Computed values

Ga2InZr (I-4m2, tetragonal) was studied in HISS, where its electronic density of states near the Fermi level (within about 0.2 eV) equals 0.230 states/eV per atom and its mean magnitude of the group velocity on the Fermi surface equals 9.184 10⁵ m/s.
Within PBE0, triclinic GaSbSSe$_3$ (P1, triclinic) is found to have a calculated bandgap energy of 3.0 eV.
Within PET-MAD-S 1.6 (machine-learned potential), Rb2AlGaSiGe (Cm) is found to have a polycrystalline transverse sound velocity of 2.667 km/s and a θ$_D$ from elastic constants of 282.8 K.
monoclinic ScYAl$_2$N$_4$ (P2/m, monoclinic) was studied in HSE06, where its volume per atom equals 11 A^3/atom.
Within rev-vdW-DF2, orthorhombic Y$_2$GaN$_3$ (Immm, orthorhombic) is found to have a volume per atom of 13 A^3/atom.
tetragonal Li$_2$HgS$_2$ (I4/mmm, tetragonal) was studied in PBEsol, where its volume per atom equals 20 A^3/atom.
CdSe (Fm-3m) (+2.4% biaxial strain in the (110) plane) was studied in AM05, where its electronic density of states near the Fermi level (within about 0.2 eV) equals 0.260 states/eV per atom, its mean magnitude of the group velocity on the Fermi surface equals 4.157 10⁵ m/s, its strain energy per atom equals 7.402 meV per atom and its half-trace of the in-plane stress tensor (compression negative) equals 2.365 GPa.
Within HSE06, rhombohedral CdLu$_2$SiO$_6$ (R-3, rhombohedral) is found to have a volume per atom of 12 A^3/atom.
Within MEAM (force field), MoPt2 (Immm) (-3% uniaxial strain along [010]) is found to have a volume per atom of 15 A^3/atom. Experiment gives unstrained MoPt2 (Immm) a volume of 15.06 Å³/atom (diffraction).
Na2Pt3Se4 (Fmmm) was studied in vdW-DF3-opt2 (remark: doubtful: it relaxed to a cell whose proportions differ from the given one's by over 8%), where its E$_{form}$ equals -0.5 eV per atom.
Within HSE06, cubic LiCa$_4$Al$_3$N$_6$ (Im-3m, cubic) is found to have a compression modulus of 67 GPa.
Within PET-MAD-S 1.6 (machine-learned potential), SrLaAuIn (F-43m) (remark: without LO-TO splitting) is found to have a maximum zone-center phonon frequency (no LO-TO splitting) of 132 1/cm.
CuAu-ordered GaAlAs$_2$ (P-4m2, tetragonal) ((100) plane strained biaxially by -2.25%, remaining dimensions unchanged) was studied in LDA, where its calculated lowest direct bandgap equals 0.991 eV.
Within PBEsol, trigonal HgTe (P3$_2$21, trigonal) is found to have an elastic stiffness constant C$_{33}$ of 56.26 GPa, an elastic stiffness constant C$_{44}$ of 18.09 GPa, a Poisson's ratio (Voigt–Reuss–Hill average) of 0.298, a longitudinal sound speed in the polycrystalline material of 2.377 km/s, a polycrystalline transverse sound velocity of 1.274 km/s and a θ$_D$ from elastic constants of 136.4 K. In the lab, HgTe (F-43m) shows a Poisson's ratio of 0.344 (isotropic average of measured elastic constants), a longitudinal speed of sound of 2.76 km/s (298 K) and a Debye temperature of 142.8 K (from elastic constants, limit T to 0 K).
monoclinic AlVO$_4$ (P2/c, monoclinic) was studied in HSE06, where its volume per atom equals 9 A^3/atom.
Within PET-MAD-S 1.6 (machine-learned potential), monoclinic Ba$_2$LaNbO$_6$ (C2/m, monoclinic) (+2% strain applied along the [100] axis) is found to have a lowest optical-branch frequency at the BZ center (negative for an imaginary mode) of 39.38 1/cm.